{"compound": "ε-TiH2 (101) surface", "space_group": "#139", "system": "7.6 Å film", "method": "PBEsol", "E_vac − EF [eV]": 4.22}
{"compound": "tantalum niobium carbide TaNbC2", "space_group": "#12", "system": "(100) surface, 15.7 Å film", "method": "PBE", "E_vac − EF [eV]": 4.02}
{"compound": "CoSi2", "system": "(110) film, about 10 Å thick, with Mo for the outermost Co", "method": "PBEsol", "E_vac − EF [eV]": 4.88}
{"compound": "ScBi2SbTe6", "system": "Pb_Bi (site 2 of 2) in a sheet, 1 in 4", "method": "PBEsol", "remark": "doubtful", "E_vac − EF [eV]": 5.05}
{"compound": "copper oxide CuO", "space_group": "#131", "system": "(101) surface, 5.1 Å film", "method": "RPBE", "E_vac − EF [eV]": 5.51, "experiment": "CuO (tenorite, C2/c): work function = 5.3 eV"}
{"compound": "MoN", "space_group": "P63/mmc", "system": "(10-10) surface, 7.4 Å film", "method": "PBEsol", "E_vac − EF [eV]": 4.80, "experiment": "MoN (phase not stated): work function = 5.33 eV (capacitor top electrode material)"}
{"compound": "PtNiSi2", "system": "(010) film, about 12 Å thick (on the ordered crystal's own axes), with Pd for the outermost Pt", "method": "PBE", "E_vac − EF [eV]": 4.34}
{"compound": "CoNiSi", "space_group": "Pmn21", "system": "(100) surface, 5.5 Å film", "method": "PBE", "E_vac − EF [eV]": 4.87}
{"compound": "cobalt silver silicide CoAgSi4", "space_group": "#166", "system": "(11-20) surface, 5.7 Å film", "method": "PBE", "E_vac − EF [eV]": 4.82}
{"compound": "Si3C2Ge (11-20) surface", "space_group": "#156", "system": "9.8 Å film", "method": "PBEsol", "E_vac − EF [eV]": 4.53}
{"compound": "tungsten telluride WTe2", "system": "2D form", "method": "AM05", "E_vac − EF [eV]": 4.40}
{"compound": "1T-TiSe2", "system": "2D form, 2 layers", "method": "PBE+D3(BJ)", "E_vac − EF [eV]": 5.35}
{"compound": "Fe2Co2PtNi", "space_group": "Amm2", "system": "(010) surface, 7.3 Å film", "method": "r2SCAN", "E_vac − EF [eV]": 4.61}
{"compound": "WGeSi", "system": "(100)-oriented slab, about 8 Å thick", "method": "LDA", "E_vac − EF [eV]": 5.06}
{"compound": "intermetallic AuSn", "system": "(10-10)-oriented slab, about 8 Å thick, with Pd for the outermost Sn", "method": "PBE", "E_vac − EF [eV]": 5.05}
{"compound": "intermetallic CrCo", "system": "(110)-oriented slab, about 9 Å thick ({100} on the underlying cubic axes)", "method": "PBE", "E_vac − EF [eV]": 4.36}
{"compound": "1T'-TaTe2", "space_group": "C2/m", "system": "(010) surface, 3.6 Å film", "method": "PBEsol", "remark": "doubtful", "E_vac − EF [eV]": 4.71}
{"compound": "ZrTiGe2Si2 (110) surface", "space_group": "#22", "system": "8.8 Å film", "method": "PBE", "E_vac − EF [eV]": 3.98}
{"compound": "GeSnI4", "system": "Ag_Sn in a sheet, 16.7% Ag", "method": "PBE", "E_vac − EF [eV]": 5.81}
{"compound": "SrCaPBr", "system": "(110)-oriented slab, about 9 Å thick (on the ordered crystal's own axes), with Cd for the outermost Ca", "method": "PBE", "E_vac − EF [eV]": 3.90}
{"compound": "RuNi", "space_group": "R-3m", "system": "(10-10) surface, 4.5 Å film", "method": "PBEsol", "E_vac − EF [eV]": 4.85}
{"compound": "β-AgMgSb (100) surface", "system": "8.9 Å film", "method": "PBE+D3", "E_vac − EF [eV]": 3.85}
{"compound": "rutile-type RuO2 (001) surface", "system": "10.8 Å film", "method": "PBE", "E_vac − EF [eV]": 4.38, "experiment": "RuO2 (P42/mnm): work function = 4.8 eV"}
{"compound": "scandium silver germanide ScAgGe", "system": "(10-10)-oriented slab, about 8 Å thick (on the ordered crystal's own axes), with Au for the outermost Ag", "method": "LDA", "E_vac − EF [eV]": 4.29}
{"compound": "orthorhombic TaNi3 (001) surface", "system": "13.5 Å film", "method": "PBEsol", "E_vac − EF [eV]": 4.47}
{"compound": "intermetallic AuZnGa (10-10) surface", "space_group": "#189", "system": "12.5 Å film", "method": "r2SCAN", "E_vac − EF [eV]": 4.67}
{"compound": "tantalum niobium phosphide TaNbP2", "space_group": "#7", "system": "(010) surface, 9.4 Å film", "method": "PBE", "E_vac − EF [eV]": 4.06}
{"compound": "niobium phosphide NbP", "space_group": "#109", "system": "(110) surface, 5.9 Å film", "method": "PBE", "E_vac − EF [eV]": 3.83}
{"compound": "intermetallic AgInBi (010) surface", "space_group": "#44", "system": "8.4 Å film", "method": "r2SCAN", "E_vac − EF [eV]": 4.06}
{"compound": "hcp Lu (0001) surface", "system": "8.0 Å film", "method": "PBEsol", "E_vac − EF [eV]": 3.38, "experiment": "Lu (P63/mmc): work function = 3.3 eV (experimental value quoted from Michaelson's 1977 compilation)"}
{"compound": "fluorite-type ScH2 (110) surface", "system": "8.4 Å film", "method": "LDA", "E_vac − EF [eV]": 2.56}
{"compound": "intermetallic NiAuSn8 (010) surface", "space_group": "#21", "system": "11.4 Å film", "method": "PBEsol", "E_vac − EF [eV]": 4.04}